Mg4ZrTi5O16 (Cm); r2SCANh; computed band gap 4.07 eV
Ruddlesden-Popper Ca3Ru2O7, (100) face; r²SCAN; adsorption energy of whole H2 in r2SCAN -0.11 eV
Ta3S4 (P63/m); r2SCAN+rVV10; bulk modulus 108 GPa
Gd3CoAl3Si2 (P-62m), (10-10) face; r²SCAN (remark: on (10−10), next to Gd); barrier to splitting adsorbed H2 in r2SCAN 0.27 eV; barrier to splitting gaseous H2 in r2SCAN 0.01 eV; transition-state energy for splitting H2 in r2SCAN 0.01 eV
BaCa2O3 (P-3m1); r2SCAN, with faces that a learned potential relaxed and DFT didn't; formation energy of a 5 nm particle, from slabs that a learned potential relaxed and DFT didn't -2.897 eV per atom
ScZr2In (P4/mmm); r2SCAN+rVV10; largest atomic moment 0.38 μB; magnetisation 0.00 T; size of the spin polarisation at Fermi level 0.00 %; lead of parallel spins over the best other order -9 meV per magnetic atom
VZn2 (I4/mmm); r²SCAN; net moment 0.00 μB per atom
BaMn2O3 (Immm); r²SCAN; bulk modulus 115 GPa
cubic perovskite BaNbO3 (Pm-3m), (100) surface; the study of adsorption in HSE06 (starting from r2SCAN's structures); adsorption energy of H by HSE06 -0.18 eV
Hg2SnSiP4 (I-4), (121) face; r2SCAN+rVV10; surface energy 0.82 J/m²
FeO (C2/c); r2SCAN+U; bulk modulus 162 GPa [expt.: FeO (wüstite, Fm-3m): bulk modulus 150 GPa (298 K, DAC XRD compression)]
Ba7Sr8MnO16 (C2/m); r²SCAN (remark: the magnetic order is undecided); net moment 0.16 μB per atom
LiCd3 (P63/mmc); r²SCAN; energy of formation -0.19 eV per atom
Zr3P (P42/n), (110) surface; r²SCAN; work function 3.09 eV
pyrite-type PdAs2; r2SCAN+rVV10; energy of formation -0.36 eV per atom
CsAsSe2 (P21/c), (10-2) surface; r²SCAN; surface energy 0.17 J/m²
ilmenite-type ZnSnO3 (R-3); HSE06; computed least direct gap 3.46 eV [expt.: optical gap 3.7 eV (at an unstated temperature, by optical absorption)]
Nb3W5 (R3m); r²SCAN; net moment 0.00 μB per atom
CaEuN2 (C2/m); r2SCAN+rVV10; density 5.31 g/cm³; energy above competing phases 14 meV/atom; cohesive energy 4.59 eV/atom; states at Fermi level 0.16 per eV per atom
K2TiO3 (Cmcm); r²SCAN; volume 15.8 Å³ per atom
Ni3O2(BO3) (Pbam); HSE06 (remark: the magnetic order is undecided); net moment 0.33 μB per atom
Y4Co3Ga16 (P4/mmm), (102) face, spin-unpolarized; r²SCAN; surface energy 1.34 J/m²
DyBiBr6 (R3); r2SCAN+rVV10; energy of formation -1.47 eV per atom
ZnGa2GeN4 (I-42m), against: GaN; DD-RSH-CAM; computed band gap by DD-RSH-CAM 3.49 eV [expt.: ZnGa2GeN4 (alloy, P63mc): band gap 3.02 eV]
AgPtAsS2 (Cmc21); r2SCAN+rVV10; net moment 0.00 μB per atom
Cs3Au3Bi2 (R-3m); r2SCAN+rVV10; net moment 0.00 μB per atom
Sc3HgN (Pm-3m), (310) face; r²SCAN; surface energy 1.86 J/m²
C11b Hf2Cu, (001) face; BEEF-vdW, on RPBE's structures; adsorption energy of OH by BEEF-vdW -1.53 eV; adsorption energy of Cl by BEEF-vdW -2.07 eV; adsorption energy of Cl less that of OH by BEEF-vdW -0.54 eV
ZnCoFe4O8 (R3m), (11-20) face, on: cation; r2SCAN+U; adsorption energy of NH3 on a metal or metalloid ion -1.53 eV
ScTi2N (Cmmm), interstitial carbon; PBEsol; binding energy of one added C atom 0.74 eV; volume that one added C atom takes up 5.9 Å³; change of the cell's net moment with one C atom added 0.00 μB
AgSbSe (Pnma), elements: metals; r2SCANh; energy of the cheapest swap of two unlike atoms 1.49 eV
CsAg (Pm-3m); r²SCAN; net moment 0.00 μB per atom